{"formula": "barium indium antimonide (Ba₃In₂Sb₄)", "sg": "C2/m", "xc": "SevenNet-0 (machine-learned potential)", "average volume per atom [Å^3/atom]": 37.1}
{"formula": "Fe₅Co₂MnPtNi", "sg": "Pm", "xc": "revPBE", "average volume per atom [Å^3/atom]": 12.6}
{"formula": "C", "sg": "R3̄", "xc": "PET-MAD-S 1.6 (machine-learned potential)", "average volume per atom [Å^3/atom]": 5.6, "experiment": "C (Fd-3m): volume = 5.67 Å³/atom (303 K, diffraction)"}
{"formula": "NiSi2", "sg": "Fm-3m", "xc": "PBEsol", "average volume per atom [Å^3/atom]": 13.1, "experiment": "volume = 13.17 Å³/atom (diffraction)"}
{"formula": "tin silicide (SnSi₃)", "sg": "I4̄2d", "xc": "PET-OMAD-S (machine-learned potential)", "average volume per atom [Å^3/atom]": 18.0}
{"formula": "MoP", "sg": "P63/mmc", "xc": "PET-MAD-S 1.6 (machine-learned potential)", "average volume per atom [Å^3/atom]": 14.3, "experiment": "MoP (P-6m2): volume = 14.35 Å³/atom (diffraction)"}
{"formula": "CaSO₃", "sg": "Pnma", "xc": "PBE", "average volume per atom [Å^3/atom]": 14.3}
{"formula": "Al₂AsSb", "sg": "Pmm2", "xc": "PET-OMat-S (machine-learned potential)", "average volume per atom [Å^3/atom]": 26.7}
{"formula": "Sb₂Te₃", "sg": "Pnma", "xc": "PET-MAD-S 1.6+D3(BJ) (machine-learned potential)", "average volume per atom [Å^3/atom]": 33.5, "experiment": "Sb2Te3 (R-3m): volume = 31.24 Å³/atom (diffraction)"}
{"formula": "scandium indium gallium nitride (ScInGa₂N₄)", "sg": "Pm", "xc": "PBEsol", "average volume per atom [Å^3/atom]": 13.0}
{"formula": "beta-Nb2C", "sg": "P-31m", "xc": "PET-MAD-S 1.6 (machine-learned potential)", "average volume per atom [Å^3/atom]": 14.1}
{"formula": "Si₃C", "sg": "Imm2", "xc": "PBEsol", "average volume per atom [Å^3/atom]": 14.8}
{"formula": "intermetallic Co₂PtPd", "sg": "Pmmm", "xc": "SevenNet-0 (machine-learned potential)", "average volume per atom [Å^3/atom]": 13.5}
{"formula": "A15 Nb₃Sn", "xc": "PBE", "average volume per atom [Å^3/atom]": 18.8, "experiment": "volume = 18.33 Å³/atom (diffraction)"}
{"formula": "SnCSi₂O₈", "sg": "C2", "xc": "MACE-MPA-0 (machine-learned potential)", "average volume per atom [Å^3/atom]": 12.6}
{"formula": "magnesium zinc sulfide (Mg₃ZnS₄)", "sg": "Cm", "xc": "PET-OMAD-S (machine-learned potential)", "average volume per atom [Å^3/atom]": 21.7}
{"formula": "InGaPAs", "sg": "P3m1", "xc": "r2SCAN", "average volume per atom [Å^3/atom]": 24.2}
{"formula": "intermetallic PtCuAl₄", "sg": "Cmme", "xc": "PBE", "average volume per atom [Å^3/atom]": 15.8}
{"formula": "Hf₂Sn₂S₅Se₃", "sg": "Pm", "xc": "r2SCAN+D3(BJ)", "average volume per atom [Å^3/atom]": 24.1}
{"formula": "lead tin oxide (PbSnO₂)", "sg": "P2₁/m", "xc": "rev-vdW-DF2", "average volume per atom [Å^3/atom]": 19.2}
{"formula": "zincblende GaP", "sg": "F4̄3m", "xc": "PBE", "average volume per atom [Å^3/atom]": 20.9, "experiment": "volume = 20.24 Å³/atom (diffraction)"}
{"formula": "karrooite (MgTi₂O₅)", "sg": "Cmcm", "xc": "SevenNet-l3i5 (machine-learned potential)", "average volume per atom [Å^3/atom]": 11.7, "experiment": "volume = 11.37 Å³/atom (diffraction)"}
{"formula": "AlInO3", "sg": "P63/mmc", "xc": "MACE-MPA-0 (machine-learned potential)", "average volume per atom [Å^3/atom]": 11.2}
{"formula": "Hf₂GeSiO₈", "sg": "I4̄", "xc": "PBEsol", "average volume per atom [Å^3/atom]": 9.9}
{"formula": "Cu₂WS₂Se₂", "sg": "Fmm2", "xc": "MACE-MPA-0+D3(BJ) (machine-learned potential)", "average volume per atom [Å^3/atom]": 22.1}
{"formula": "MoSeTe", "sg": "P6₃mc", "xc": "rev-vdW-DF2", "average volume per atom [Å^3/atom]": 22.8}
{"formula": "intermetallic Ag₂Ni₃Sn₂", "sg": "C2/m", "xc": "PET-OMat-S (machine-learned potential)", "average volume per atom [Å^3/atom]": 17.5}
{"formula": "rhombohedral LiNbO₃", "sg": "R3c", "xc": "PBE", "average volume per atom [Å^3/atom]": 10.9, "experiment": "volume = 10.62 Å³/atom (293 K, diffraction)"}
{"formula": "hafnium titanium nitride (HfTiN)", "sg": "Cmmm", "xc": "PBEsol", "average volume per atom [Å^3/atom]": 13.5}
{"formula": "lanthanum cobalt boride (LaCo₂B₂)", "sg": "I4/mmm", "xc": "PBE", "average volume per atom [Å^3/atom]": 13.3}
{"formula": "ZrGeO₄", "sg": "Cmmm", "xc": "SevenNet-l3i5 (machine-learned potential)", "average volume per atom [Å^3/atom]": 11.5, "experiment": "ZrGeO4 (I41/a): volume = 10.41 Å³/atom (diffraction)"}
{"formula": "intermetallic Fe₃Co", "sg": "Cmmm", "xc": "PBE", "average volume per atom [Å^3/atom]": 11.6}